Compound; Space group; Case; Functional; Cell volume per atom [A^3/atom]; measured
BaSi2 (barium disilicide); P6/mmm, no. 191; -; DFT-PBE; 26; volume 26.87 Å³/atom (diffraction)
SiPt; I-4m2, no. 119; -; DFT-PBE; 16; SiPt (Pnma): volume 14.79 Å³/atom (diffraction)
Ga5AlN6; Cm; -; GFN1-xTB (tight binding); 13; -
TaWC2; R-3m, no. 166; -; PET-OMat-S (machine-learned potential); 11; -
MoB (molybdenum monoboride); I4_1/amd, no. 141; -; PET-MAD-S 1.6 (machine-learned potential); 10; volume 10.23 Å³/atom (diffraction)
CaAl2Si2-type BaMg2As2; -; -; DFT-r2SCAN; 27; -
YInN2; Cmmm, no. 65; -; DFT-PBEsol; 13; -
In2GaNAs2; Imm2; -; PET-OMat-S (machine-learned potential); 22; -
CoTi; Pm-3m; at 6 GPa; DFT-r2SCAN; 13; -
ScYN2; C2/m, no. 12; -; PET-OMAD-S (machine-learned potential); 13; -
hcp Cu; P63/mmc; -; GFN1-xTB (tight binding); 14; Cu (Fm-3m): volume 11.58 Å³/atom (diffraction)
Co2HfSi2; I4/mmm, no. 139; -1.6% biaxial strain in the (001) plane; DFT-PBEsol; 13; -
zinc-blende gallium(III) phosphide; F-43m, no. 216; -; DFT-PBE; 21; volume 20.24 Å³/atom (diffraction)
Lu2O3 (lutetium(III) oxide); R-3, no. 148; -; r2SCAN+D3(BJ); 14; Lu2O3 (I213): volume 14.02 Å³/atom (diffraction)
HfSe2 (hafnium diselenide); P6_3/mmc, no. 194; -; r2SCAN+rVV10; 25; -
AgCo4InS8; F-43m, no. 216; at 4 GPa; DFT-PBE; 16; -